Crystal & Space group & Case & experimental value & Method & Result \\
\hline
RuNi$_3$Si$_2$ (ruthenium nickel silicide) & P-3m1 & - & - & PBE & a 3.930 Å; c-axis lattice parameter 5.182 Å; density ρ 7.986 g/cm³; average nearest-neighbour interatomic distance 2.373 Å \\
Sb$_2$S$_3$ & - & 2D sheet & - & PBEsol & a 3.800 Å; b 10.71 Å; average nearest-neighbour interatomic distance 2.505 Å; thickness t measured between outermost atomic centres 4.970 Å \\
Ge3Si3N8 & Imm2 & - & - & PBE & a 5.679 Å; b 5.703 Å; c-axis lattice parameter 8.052 Å; density ρ 5.275 g/cm³; average nearest-neighbour interatomic distance 1.869 Å; minimum first-shell distance around Ge 1.869 Å \\
LiScO$_2$ (lithium scandium oxide) & I4$_1$/amd & - & a = 4.179, c = 9.361 Å (tetragonal, Rietveld refinement) & PBEsol & a 4.176 Å; c-axis lattice parameter 9.214 Å; density ρ 3.468 g/cm³; average nearest-neighbour interatomic distance 2.096 Å \\
Ni2GeSi & P21/m & -1.6% biaxial strain in the (100) plane & - & PBEsol & a 5.284 Å; b 3.358 Å; c-axis lattice parameter 5.550 Å; density ρ 7.355 g/cm³; average nearest-neighbour interatomic distance 2.287 Å; minimum first-shell distance around Ge 2.321 Å \\
Hg$_3$S$_2$Se & P3m1 & at 6 GPa & - & PBE & a 4.159 Å; c-axis lattice parameter 10.23 Å; density ρ 8.072 g/cm³; average nearest-neighbour interatomic distance 2.531 Å; minimum first-shell distance around Hg 2.501 Å; longest Hg bond length in the first coordination shell 2.620 Å \\
BaPbPI & Pmm2 & at 0.5 GPa & - & PBE & a 4.347 Å; b 5.193 Å; c-axis lattice parameter 8.394 Å; density ρ 4.403 g/cm³; average nearest-neighbour interatomic distance 2.978 Å; minimum first-shell distance around P 2.739 Å \\
LaMn$_9$P$_4$ (lanthanum manganese phosphide) & I4/mcm & - & - & PBE & a 7.651 Å; c-axis lattice parameter 11.73 Å \\
NiSBr & - & 2D sheet, uniaxially strained by +6% along a shortest lattice vector & - & LDA & a 3.506 Å; b 4.455 Å; average nearest-neighbour interatomic distance 2.301 Å; thickness t measured between outermost atomic centres 5.160 Å; minimum first-shell distance around S 2.256 Å; longest S bond length in the first coordination shell 2.280 Å \\
paraelectric LiNbO3 & R-3c & -3% biaxial strain in the (0001) plane & unstrained LiNbO3 (R-3c): a = 5.138, c = 13.499 Å (diffraction); unstrained LiNbO3 (trigonal, R3c): density 4.64 g/cm³ (X-ray density) & LDA & a 4.976 Å; c-axis lattice parameter 13.91 Å; density ρ 4.939 g/cm³; average nearest-neighbour interatomic distance 1.863 Å; minimum first-shell distance around O 1.839 Å; longest O bond length in the first coordination shell 1.957 Å \\
Ge$_2$Ga$_2$Te$_5$ & P-3m1 & +0.8% (0001) biaxial strain & - & rev-vdW-DF2 & a 4.164 Å; c-axis lattice parameter 16.35 Å; density ρ 6.241 g/cm³; average nearest-neighbour interatomic distance 2.852 Å; minimum first-shell distance around Ge 2.911 Å; longest Ge bond length in the first coordination shell 2.981 Å \\
Fe$_4$Co intermetallic & Fmmm & - & - & PBEsol & a 2.789 Å; b 3.953 Å; c-axis lattice parameter 19.78 Å; density ρ 8.599 g/cm³; average nearest-neighbour interatomic distance 2.415 Å; minimum first-shell distance around Co 2.412 Å \\